r2SCAN+rVV10 gives Bi2O4Zn in C2/m an average volume per atom of 14.8 Å3/atom.
r²SCAN gives LaPd4Sb in Cmmm an average volume per atom of 19.5 Å3/atom.
r²SCAN gives CaGeMg in P-62m an average volume per atom of 23.0 Å3/atom.
r²SCAN predicts that MgNbNi2 in Fm-3m has an average volume per atom of 13.9 Å3/atom.
r2SCAN+rVV10 gives Br5CaPt in C2/c an average volume per atom of 29.1 Å3/atom.
r2SCAN+rVV10 predicts that Ca3PSb in C2/m has an average volume per atom of 30.5 Å3/atom.
r²SCAN gives AgBa4O12Sb3 in Im-3m an average volume per atom of 14.6 Å3/atom.
r2SCAN+U gives CoMgO7P2 in C2 an average volume per atom of 10.7 Å3/atom.
r2SCAN+rVV10 predicts that C14H15BrN2O in P21 has an average volume per atom of 9.8 Å3/atom.
r²SCAN predicts that Rh2ZrGe in Cmcm has an average volume per atom of 16.0 Å3/atom.
r²SCAN predicts that Cs2F6KSc in Fm-3m has an average volume per atom of 19.3 Å3/atom.
In experiments on B6Mg3Ni20 (Fm-3m), the volume is 10.18 Å³/atom (diffraction). r²SCAN gives B6Mg3Ni20 in Fm-3m an average volume per atom of 9.9 Å3/atom.